Computed values

TaW₄ZrN₆ in P6̄m2 by r²SCAN → volume 10.7 Å³/atom
Na2O in P63/mmc by MACE-MPA-0 (machine-learned potential) (remark: doubtful: it relaxed to a cell whose proportions differ from the given one's by over 8%) → volume 23.9 Å³/atom; vs lab value: Na2O (Fm-3m): volume 14.25 Å³/atom (diffraction)